Task: estimate the PBEsol result for the point defect Hf_V in VPt4 (space group C2/m) (substituted fraction x = 1/6).
Answer: density of states N(E) averaged over approximately E_F ± 0.4 eV 1.125 states/eV per atom

Task: estimate the PBEsol result for the point defect Bi_W in NbW2MoCo8 (space group P-4m2) (substituted fraction x = 1/4).
Answer: density of states N(E) averaged over approximately E_F ± 0.4 eV 1.497 states/eV per atom, electron spin polarization in an energy window around E_F -4.35 % and largest single-site spin moment (m_max) 0.149 μ_B

Q: What does mTASK give for the point defect P_C (next to 5 Nb) in TiNbCN (space group P-6m2) (16.7% P-doped)?
A: The density of states N(E) averaged over approximately E_F ± 0.4 eV is 0.420 states/eV per atom.

Q: What does HSE06 give for TaRh2Ni (space group P4/mmm)?
A: The density of states N(E) averaged over approximately E_F ± 0.4 eV is 0.540 states/eV per atom.

Q: What does HSE06 give for Ba2Zn6Sn3 (space group P31m)?
A: The density of states N(E) averaged over approximately E_F ± 0.4 eV is 0.214 states/eV per atom.

Task: estimate the rVV10 result for the point defect As_Se (site 4 of 5) in Mo4ReS5Se5 (space group P1) (substituted fraction x = 1/10) (remark: doubtful: the cells may differ in a second way, such as a distortion that only some of them made, so their differences needn't come from the stated change).
Answer: density of states N(E) averaged over approximately E_F ± 0.4 eV 0.144 states/eV per atom, electron spin polarization in an energy window around E_F 10.98 %, total spin magnetic moment of the cell 0.826 μ_B and largest single-site spin moment (m_max) 0.276 μ_B

Task: estimate the PBEsol result for Hf6Sn2Ge (space group P-62m).
Answer: density of states N(E) averaged over approximately E_F ± 0.4 eV 0.452 states/eV per atom

Task: estimate the OFR2 result for Ti5O (space group C2/c).
Answer: density of states N(E) averaged over approximately E_F ± 0.4 eV 0.823 states/eV per atom

Q: What does HSE06 give for niobium monosulfide (space group P-6m2)?
A: The density of states N(E) averaged over approximately E_F ± 0.4 eV is 0.497 states/eV per atom.

Task: estimate the HSE12s result for the point defect Ni_Mn in manganese aluminum (space group Pm-3m) (substituted fraction x = 1/16).
Answer: density of states N(E) averaged over approximately E_F ± 0.4 eV 0.287 states/eV per atom, electron spin polarization in an energy window around E_F -38.53 %, total spin magnetic moment of the cell 57.04 μ_B and largest single-site spin moment (m_max) 4.198 μ_B

Task: estimate the mTASK result for Pd7BiAs2 (space group Fmmm).
Answer: density of states N(E) averaged over approximately E_F ± 0.4 eV 0.411 states/eV per atom

Q: What does HSE06 give for the point defect Ga_B in YB (space group R-3m) (substituted fraction x = 1/14)?
A: The density of states N(E) averaged over approximately E_F ± 0.4 eV is 0.572 states/eV per atom.

Q: What does r2SCAN+rVV10 give for As substituting for Te (site 2 of 4) in HfTiTe4 (space group P-3m1) (1 in 24)?
A: The density of states N(E) averaged over approximately E_F ± 0.4 eV is 0.316 states/eV per atom.

Q: What does r2SCAN+SOC give for BaMgAu2Ga (space group I-4m2)?
A: The density of states N(E) averaged over approximately E_F ± 0.4 eV is 0.499 states/eV per atom.

Task: estimate the HSE06 result for Mg4Ta3TiN8 (space group R-3m).
Answer: density of states N(E) averaged over approximately E_F ± 0.4 eV 0.209 states/eV per atom

Q: What does AM05 give for Ca2IrO4 (space group Cmmm)?
A: The density of states N(E) averaged over approximately E_F ± 0.4 eV is 0.423 states/eV per atom.

Task: estimate the HSE06 result for Ga2Al6N5P3 (space group Cm).
Answer: density of states N(E) averaged over approximately E_F ± 0.4 eV 0.039 states/eV per atom

Task: estimate the PBEsol result for the point defect In_Zn in BaAuZn2Si (space group I4mm) (substituted fraction x = 1/10).
Answer: density of states N(E) averaged over approximately E_F ± 0.4 eV 0.386 states/eV per atom

Q: What does HISS give for P substituting for N (next to 5 Sc and 1 Ti) in Sc2TiN3 (space group I4/mmm) (1 in 15)?
A: The density of states N(E) averaged over approximately E_F ± 0.4 eV is 0.158 states/eV per atom.

Q: What does LDA give for the point defect P_Te (site 3 of 3) in Zr5Te6 (space group P-3m1) (substituted fraction x = 1/18)?
A: The density of states N(E) averaged over approximately E_F ± 0.4 eV is 0.624 states/eV per atom.

Task: estimate the OFR2 result for Au substituting for Zn in Cu7Zn (space group Fm-3m) (1 in 4).
Answer: density of states N(E) averaged over approximately E_F ± 0.4 eV 0.294 states/eV per atom

Task: estimate the rev-vdW-DF2 result for the point defect Vac_Ni^0 (site 3 of 3) in FePt2Ni5 (space group Cmmm) (calculated in a cell of 32 atoms).
Answer: density of states N(E) averaged over approximately E_F ± 0.4 eV 1.240 states/eV per atom, electron spin polarization in an energy window around E_F -35.64 %, total spin magnetic moment of the cell 25.51 μ_B and largest single-site spin moment (m_max) 2.909 μ_B

Experimentally, MnCo2Ge (Fm-3m) has an ordered moment of 3.25 μB (for Mn, XMCD).
Task: estimate the r²SCAN result for MnCo2Ge (space group Fm-3m).
Answer: density of states N(E) averaged over approximately E_F ± 0.4 eV 0.360 states/eV per atom, electron spin polarization in an energy window around E_F 63.23 % and largest single-site spin moment (m_max) 3.226 μ_B

Task: estimate the LDA result for the point defect Bi_Sn (site 1 of 2) in YRu4Sn6 (space group I-42m) (substituted fraction x = 1/18).
Answer: density of states N(E) averaged over approximately E_F ± 0.4 eV 0.524 states/eV per atom

Q: What does PBEsol give for the point defect As_Bi^0 in Rh2AsBi (space group P2_1/c) (calculated in a cell of 32 atoms)?
A: The density of states N(E) averaged over approximately E_F ± 0.4 eV is 0.549 states/eV per atom.

Task: estimate the PBEsol result for the point defect N_Se in Ni3In2Se2 (space group R-3m) (substituted fraction x = 1/8).
Answer: density of states N(E) averaged over approximately E_F ± 0.4 eV 0.485 states/eV per atom

Task: estimate the PBEsol result for the point defect Vac_As^0 in GaB2As2Sb (space group Cm) (calculated in a cell of 30 atoms) (remark: doubtful: a label or description may not fit the structure that was computed).
Answer: density of states N(E) averaged over approximately E_F ± 0.4 eV 0.137 states/eV per atom

Q: What does HSE06 give for the point defect Vac_Pt^0 (next to 11 Pt and 1 Sb) in Pt8Sb (space group I4/mmm) (calculated in a cell of 27 atoms)?
A: The density of states N(E) averaged over approximately E_F ± 0.4 eV is 0.709 states/eV per atom.

Q: What does PBEsol give for the point defect Ga_Al in SrRhAl4Si2 (space group P4/mmm) (substituted fraction x = 1/16)?
A: The density of states N(E) averaged over approximately E_F ± 0.4 eV is 0.248 states/eV per atom.

Task: estimate the LDA result for the point defect Te_S^0 in La2ScTe2S2 (space group I4/mmm) (calculated in a cell of 35 atoms).
Answer: density of states N(E) averaged over approximately E_F ± 0.4 eV 0.474 states/eV per atom

Task: estimate the rev-vdW-DF2 result for the point defect Ag_Au in Nb6RuAu (space group Pm-3) (substituted fraction x = 1/4).
Answer: density of states N(E) averaged over approximately E_F ± 0.4 eV 0.843 states/eV per atom

Q: What does HSE06 give for the point defect As_Ge in Zr3Ti3Ge2Si (space group P31m) (substituted fraction x = 1/12)?
A: The density of states N(E) averaged over approximately E_F ± 0.4 eV is 0.441 states/eV per atom.